{"formula": "WTiP2I2", "sg": "P-6m2", "xc": "rev-vdW-DF2", "volume [Å³/atom]": 24}
{"formula": "Pb3SnRu2O9", "sg": "P4/mmm", "case": "biaxially strained by +0.5% in the (110) plane", "xc": "SevenNet-0 (machine-learned potential)", "volume [Å³/atom]": 13}
{"formula": "CdS", "sg": "P63/mmc", "xc": "LDA", "volume [Å³/atom]": 20, "experiment": "CdS (F-43m): volume 24.81 Å³/atom (diffraction)"}
{"formula": "CsSrI3", "sg": "P1", "xc": "PBE", "volume [Å³/atom]": 55}
{"formula": "BaMgTe2O7", "sg": "Ama2", "case": "+1.5% [100] uniaxial strain", "xc": "r2SCAN", "volume [Å³/atom]": 14, "experiment": "unstrained BaMgTe2O7 (Ama2): volume 14.04 Å³/atom (296 K, diffraction)"}
{"formula": "PdPtNi6", "sg": "P4/mmm", "xc": "PET-OMat-S (machine-learned potential)", "volume [Å³/atom]": 12}
{"formula": "Co2HfSi2", "sg": "I4/mmm", "case": "biaxially strained by +1.6% in the (001) plane", "xc": "MACE-MPA-0 (machine-learned potential)", "volume [Å³/atom]": 14}
{"formula": "Y4MnCuTi2O12", "sg": "P-1", "case": "biaxially strained by -4.5% in the (001) plane", "xc": "MACE-MPA-0 (machine-learned potential)", "volume [Å³/atom]": 12}
{"formula": "BaNiS2", "sg": "P4/nmm", "xc": "PBEsol", "volume [Å³/atom]": 21, "experiment": "volume 21.82 Å³/atom (diffraction)"}
{"formula": "Li2Ca", "sg": "Fd-3m", "xc": "r2SCAN", "volume [Å³/atom]": 29, "experiment": "volume 28.94 Å³/atom (diffraction)"}
{"formula": "Co4B3", "sg": "C2/c", "xc": "PET-OMat-S (machine-learned potential)", "volume [Å³/atom]": 8}
{"formula": "WMoO6", "sg": "Amm2", "case": "+3% biaxial strain in the (001) plane", "xc": "rev-vdW-DF2", "volume [Å³/atom]": 13}
{"formula": "TaNbC", "sg": "P-3m1", "case": "biaxially strained by +0.75% in the (11-20) plane", "xc": "LDA", "volume [Å³/atom]": 14}
{"formula": "CsFeS2", "sg": "Immm", "case": "+1.5% [010] uniaxial strain", "xc": "MACE-MPA-0 (machine-learned potential)", "volume [Å³/atom]": 27, "experiment": "unstrained CsFeS2 (Immm): volume 28.79 Å³/atom (diffraction)"}
{"formula": "HgSiN2", "sg": "P3m1", "case": "at 5 GPa", "xc": "PBE", "volume [Å³/atom]": 12}
{"formula": "ZrSnHf2Si4O16", "sg": "Immm", "xc": "PBE", "volume [Å³/atom]": 10}
{"formula": "Y6CoBr10", "sg": "P-1", "case": "-1% [100] uniaxial strain", "xc": "PET-OMat-S (machine-learned potential)", "volume [Å³/atom]": 33}
{"formula": "ScBP2", "sg": "P-3m1", "case": "at 7.5 GPa", "xc": "MACE-MPA-0 (machine-learned potential)", "volume [Å³/atom]": 14}
{"formula": "Sn2Si3", "sg": "Imm2", "case": "-0.5% biaxial strain in the (100) plane", "xc": "PBEsol", "volume [Å³/atom]": 25}
{"formula": "PtNi3Si4", "sg": "R3", "case": "biaxially strained by -3% in the (0001) plane", "xc": "PET-OMat-S (machine-learned potential)", "volume [Å³/atom]": 12}
{"formula": "Te4Se5", "sg": "P1", "case": "P1-ordered, unlike-pair fraction 44%", "xc": "PBEsol", "volume [Å³/atom]": 28}
{"formula": "HfZr3O8", "sg": "P4/mmm", "case": "at 2.5 GPa", "xc": "SevenNet-0 (machine-learned potential)", "volume [Å³/atom]": 11}
{"formula": "Pt5Rh3", "sg": "I4/mmm", "case": "-0.5% biaxial strain in the (001) plane", "xc": "r2SCAN", "volume [Å³/atom]": 15}
{"formula": "SiSSe", "sg": "P3m1", "xc": "PBE+D3(BJ)", "volume [Å³/atom]": 19}